Computed values

crystal & symmetry & system & experimental value & theory & remark & result \\
\hline
La2O2Se & P-3m1 & - & a = 4.07, c = 7.124 Å (diffraction) & DFT-PBE & - & lattice parameter a 4.098 angstrom; c-axis lattice parameter 7.183 angstrom; theoretical density 6.179 g/cc; mean nearest-neighbour distance 2.557 angstrom; min. La–1NN distance 2.410 angstrom; longest center-to-vertex distance in the La coordination polyhedron 2.448 angstrom \\
trigonal ZrTa$_2$C$_2$Si & #164 & - & - & DFT-PBEsol & - & lattice parameter a 3.174 angstrom; c-axis lattice parameter 9.269 angstrom; theoretical density 10.38 g/cc; mean nearest-neighbour distance 2.282 angstrom \\
rhombohedral ScGaZnO$_4$ & #160 & uniaxially strained by -1.5% along [11-20] & - & DFT-PBE & - & lattice parameter a 3.314 angstrom; c-axis lattice parameter 25.98 angstrom; theoretical density 4.972 g/cc; mean nearest-neighbour distance 1.987 angstrom; min. Zn–1NN distance 1.981 angstrom; longest center-to-vertex distance in the Zn coordination polyhedron 2.012 angstrom \\
tetragonal BaNiS$_2$ & #129 & uniaxially strained by -1% along [110] & unstrained BaNiS2 (P4/nmm): a = 4.43, c = 8.893 Å (diffraction); unstrained BaNiS2 (tetragonal, P4/nmm): density = 4.93 g/cm³ (single crystal, from cell volume, X-ray) & DFT-PBEsol & - & lattice parameter a 4.322 angstrom; c-axis lattice parameter 8.774 angstrom; theoretical density 5.271 g/cc; mean nearest-neighbour distance 2.471 angstrom; min. Ba–1NN distance 3.064 angstrom; longest center-to-vertex distance in the Ba coordination polyhedron 3.594 angstrom \\
orthorhombic TaMoGeSi$_3$ & #38 & - & - & DFT-PBEsol & - & lattice parameter a 4.603 angstrom; lattice constant b 4.606 angstrom; c-axis lattice parameter 8.053 angstrom; theoretical density 8.438 g/cc; mean nearest-neighbour distance 2.651 angstrom; min. Mo–1NN distance 2.652 angstrom \\
tetragonal LaBiAl$_2$O$_6$ & #121 & uniaxially strained by -1.5% along [001] & - & DFT-r2SCAN & - & lattice parameter a 5.351 angstrom; c-axis lattice parameter 7.502 angstrom; theoretical density 7.698 g/cc; mean nearest-neighbour distance 2.011 angstrom; min. La–1NN distance 2.504 angstrom; longest center-to-vertex distance in the La coordination polyhedron 2.840 angstrom \\
In5P2Sb3 & Imm2 & +1% uniaxial strain along [010] & - & DFT-r2SCAN & - & lattice parameter a 4.453 angstrom; lattice constant b 22.45 angstrom; c-axis lattice parameter 6.250 angstrom; theoretical density 5.322 g/cc; mean nearest-neighbour distance 2.653 angstrom; min. P–1NN distance 2.567 angstrom \\
orthorhombic BaPbNiO$_3$ & #44 & under 2.5 GPa pressure & - & DFT-PBEsol & - & lattice parameter a 3.710 angstrom; lattice constant b 3.827 angstrom; c-axis lattice parameter 12.80 angstrom; theoretical density 8.244 g/cc; mean nearest-neighbour distance 2.110 angstrom; mean Ni-site bond distance (CN = 4) 1.895 angstrom \\
monoclinic zinc hexafluorostannate & #6 & - & - & DFT-PBE & - & lattice parameter a 4.201 angstrom; lattice constant b 5.688 angstrom; c-axis lattice parameter 5.050 angstrom; theoretical density 4.498 g/cc; mean nearest-neighbour distance 1.954 angstrom; ∠(a, c) of the conventional cell 114.2 deg \\
rhombohedral HfZr$_3$WC$_5$ & #160 & uniaxially strained by -1.5% along [11-20] & - & DFT-PBEsol & - & lattice parameter a 3.233 angstrom; c-axis lattice parameter 39.93 angstrom; theoretical density 9.678 g/cc; mean nearest-neighbour distance 2.263 angstrom; min. Hf–1NN distance 2.270 angstrom; longest center-to-vertex distance in the Hf coordination polyhedron 2.312 angstrom \\
CoNiGeSi & P21/m & +2.25% uniaxial strain along [001] & - & DFT-PBE & - & lattice parameter a 5.242 angstrom; lattice constant b 3.250 angstrom; c-axis lattice parameter 6.056 angstrom; theoretical density 7.029 g/cc; mean nearest-neighbour distance 2.312 angstrom; min. Si–1NN distance 2.265 angstrom \\
trigonal Sc$_2$TaNbN$_4$ & #156 & under 7.5 GPa pressure & - & DFT-PBE & - & lattice parameter a 3.060 angstrom; c-axis lattice parameter 21.06 angstrom; theoretical density 8.167 g/cc; mean nearest-neighbour distance 2.188 angstrom; min. Nb–1NN distance 2.130 angstrom; longest center-to-vertex distance in the Nb coordination polyhedron 2.253 angstrom \\
hexagonal TaPbSe$_2$ & #187 & - & a = 3.44, c = 9.35 Å (diffraction) & DFT-PBEsol & - & lattice parameter a 3.422 angstrom; c-axis lattice parameter 9.362 angstrom; theoretical density 9.550 g/cc; mean nearest-neighbour distance 2.691 angstrom \\
rhombohedral SrMn$_2$V$_2$O$_8$ & #148 & - & - & PBE+U & - & lattice parameter a 5.254 angstrom; c-axis lattice parameter 21.52 angstrom \\
ε-cobalt monosilicide & - & - & a = 4.438 Å (cubic chiral CoSi (B20)), density = 6.56 g/cm³ (300 K) & DFT-PBEsol & - & lattice parameter a 4.383 angstrom; theoretical density 6.865 g/cc; mean nearest-neighbour distance 2.296 angstrom \\
trigonal MgZnO$_2$ & #156 & (0001) in-plane biaxial strain of -3% & - & DFT-PBEsol & - & lattice parameter a 3.169 angstrom; c-axis lattice parameter 5.290 angstrom; theoretical density 4.391 g/cc; mean nearest-neighbour distance 1.951 angstrom; min. O–1NN distance 1.939 angstrom; longest center-to-vertex distance in the O coordination polyhedron 1.970 angstrom \\
monoclinic CuSnZn$_2$O$_4$ & #12 & (001) in-plane biaxial strain of -0.75% & - & DFT-PBE & - & lattice parameter a 11.66 angstrom; lattice constant b 3.275 angstrom; c-axis lattice parameter 6.305 angstrom; theoretical density 5.938 g/cc; mean nearest-neighbour distance 1.956 angstrom; min. Sn–1NN distance 2.124 angstrom \\
I2MoP2W & Pmc2_1 & -4.5% (010) biaxial strain & - & r²SCAN+D3(BJ) & - & lattice parameter a 3.279 angstrom; lattice constant b 12.91 angstrom; c-axis lattice parameter 5.903 angstrom; theoretical density 7.913 g/cc; mean nearest-neighbour distance 2.520 angstrom; min. P–1NN distance 2.400 angstrom \\
trigonal Hf$_3$Zr$_3$Al$_6$C$_{10}$ & #156 & - & - & DFT-r2SCAN & - & lattice parameter a 3.331 angstrom; c-axis lattice parameter 27.48 angstrom; theoretical density 6.862 g/cc; mean nearest-neighbour distance 2.135 angstrom; min. Zr–1NN distance 2.300 angstrom; longest center-to-vertex distance in the Zr coordination polyhedron 2.497 angstrom \\
YSc4N5 & Immm & -0.8% biaxial strain in the (001) plane & - & DFT-r2SCAN & - & lattice parameter a 3.215 angstrom; lattice constant b 4.571 angstrom; c-axis lattice parameter 16.31 angstrom; theoretical density 4.694 g/cc; mean nearest-neighbour distance 2.247 angstrom; min. Sc–1NN distance 2.231 angstrom \\
monoclinic GaSn$_{11}$ & #8 & - & - & DFT-PBEsol & - & lattice parameter a 18.18 angstrom; lattice constant b 5.603 angstrom; c-axis lattice parameter 6.237 angstrom; theoretical density 7.292 g/cc; mean nearest-neighbour distance 2.975 angstrom; ∠(a, c) of the conventional cell 99.65 deg \\
B2 TiCo & - & uniaxially strained by -2.25% along [111] & unstrained TiCo (A2, Pm-3m): a = 2.99 Å (probably ordered as B2 type) & DFT-PBE & doubtful & lattice parameter a 2.965 angstrom; theoretical density 6.811 g/cc; mean nearest-neighbour distance 2.515 angstrom; min. Ti–1NN distance 2.515 angstrom; longest center-to-vertex distance in the Ti coordination polyhedron 2.585 angstrom; average strain perpendicular to the loading direction 0.801 % \\
beta-quartz germanium dioxide & - & under 6 GPa pressure & GeO2 (tetragonal, P42/mnm) at ambient pressure: density = 6.24 g/cm³ & DFT-PBE & - & lattice parameter a 5.252 angstrom; theoretical density 3.627 g/cc \\
In6Te2Se3S & Cm & - & - & r²SCAN+D3(BJ) & - & lattice parameter a 20.79 angstrom; lattice constant b 4.096 angstrom; c-axis lattice parameter 10.04 angstrom; theoretical density 5.309 g/cc; mean nearest-neighbour distance 2.652 angstrom; ∠(a, c) of the conventional cell 117.5 deg \\